Simulation summary

DFT-r2SCAN predicts that Al2La2SeS3 (Pm, No. 6) has a volume of 22.4 Å³/atom.
DFT-HSE06 gives Al2ZnNiCa (I4mm, No. 107) an elastic constant C33 of 94.51 GPa, an elastic constant C44 of 34.33 GPa, a Poisson's ratio (Hill average) of 0.346, a longitudinal speed of sound in a polycrystal of 5.080 km/s, a transverse speed of sound in a polycrystal of 2.462 km/s and an elastic Debye temperature of 312.7 K.
DFT-PBEsol gives Mg5CaN4 (C2, No. 5) (remark: doubtful) a hole mass (harmonic mean over directions) of 0.403 m_e.
MACE-MPA-0+D3(BJ) (machine-learned potential) gives Sr5BaS2Se4 (Cm, No. 8) a volume of 30.0 Å³/atom.
DFT-PBEsol gives TaVC2 (R-3m, No. 166) (constrained to the HfTaC2 lattice) a density of states within about 0.2 eV of the Fermi level of 0.498 states/eV per atom, a mean Fermi velocity of 4.127 10⁵ m/s, a Drude plasma energy (mean over directions) of 4.709 eV, a Drude plasma energy (in the basal plane) of 5.023 eV, a Drude plasma energy (along c) of 4.008 eV and a resistivity times mean free path, ρλ (mean over directions) of 10.35 10⁻¹⁶ Ω m².
DFT-r2SCAN gives Ag2RhBa (R-3m, No. 166) a density of states within about 0.2 eV of the Fermi level of 0.482 states/eV per atom, a mean Fermi velocity of 5.292 10⁵ m/s, a Drude plasma energy (mean over directions) of 3.961 eV, a Drude plasma energy (in the basal plane) of 4.523 eV, a Drude plasma energy (along c) of 2.479 eV and a resistivity times mean free path, ρλ (mean over directions) of 18.25 10⁻¹⁶ Ω m².
DFT-PBEsol predicts that AuPd2La (P4/mmm, No. 123) has a lowest optical phonon at the zone centre (negative if imaginary) of 80.20 cm⁻¹.
r2SCAN+rVV10 predicts that GeTe (Cmcm) (remark: without LO-TO splitting) has a top optical phonon of 269 cm-1. When GeTe (rhombohedral ferroelectric, R3m) is measured, the highest zone-centre phonon is 127 cm⁻¹ (Raman scattering).
PET-OMAD-S (machine-learned potential) gives Hf2Sn2SeS (P4mm) a lowest optical phonon at the zone centre (negative if imaginary) of 70.27 cm⁻¹.
DFT-PBEsol predicts that IrCuSiS4 (Imma, No. 74) (remark: doubtful) has a hole mass (harmonic mean over directions) of 0.549 m_e.
HSEsol+SOC predicts that spinel SnZn2O4 (Fd-3m, No. 227) has a calculated band gap of 2.37 eV.
BEEF-vdW gives TaFe2Rh (I4/mmm) a net moment of 1.14 μB/atom.
r2SCAN+rVV10 gives SnSb2Te4 (R-3m, No. 166) (-1% uniaxial deformation along [1-100]) a lowest optical phonon at the zone centre (negative if imaginary) of 33.22 cm⁻¹.
vdW-DF-cx predicts that Co3Ni2Pt (P4/mmm, No. 123) (remark: doubtful: it includes the strain energy of another functional's geometry) has an energy of formation of 0.04 eV/atom.
DFT-r2SCAN predicts that InRh3Mg2 (Cmmm, No. 65) (-1.5% uniaxial deformation along [100]) has a volume of 15.2 Å³/atom.
DFT-PBEsol predicts that Hf2TiPt9 (P-3m1) has an energy of formation of -1.02 eV/atom.
DFT-HSE06 predicts that KLaTi2O6 (Imm2) has a lattice constant a of 5.507 Å, a lattice constant b of 7.764 Å, a lattice constant c of 5.523 Å, a density of 5.199 g/cm³ and a mean distance to the nearest neighbour of 2.041 Å.
DFT-PBEsol predicts that CuAsS (P-3m1, No. 164) has a volume of 18.8 Å³/atom. As measured, CuAsS (Pnma) has a volume of 19.35 Å³/atom (298 K, diffraction).
DFT (LDA) gives K2SO4 (I4/mmm) (remark: doubtful: it includes the strain energy of another functional's geometry) an energy of formation of -1.39 eV/atom. When K2SO4 (arcanite, Pnma) is measured, the formation enthalpy is -1437.8 kJ/mol (298 K).
DFT-HSE06 gives Zr2PbCaO6 (Imm2, No. 44) a highest zone-centre vibration of the computed cell of 790.9 cm⁻¹.
DFT-r2SCAN predicts that GaN (R3m) (+1.6% biaxial strain in the (0001) plane, other dimensions held) has a static permittivity of 10.4. In experiments on unstrained GaN (hexagonal, P63mc), the static permittivity is 9 (298 K).
DFT-PBEsol gives Ag4PdNi (Pmmm, No. 47) (remark: without LO-TO splitting) a top optical phonon of 205 cm-1.
rVV10 predicts that Hf2ZrSe4Te2 (P3m1, No. 156) has an elastic constant C33 of 43.03 GPa, an elastic constant C44 of 11.45 GPa and a Poisson's ratio (Hill average) of 0.238.
vdW-DF3-opt1 predicts that hexagonal close-packed Ir has a volume of 14.3 Å³/atom. As measured, Ir (Fm-3m) has a volume of 14.15 Å³/atom (diffraction).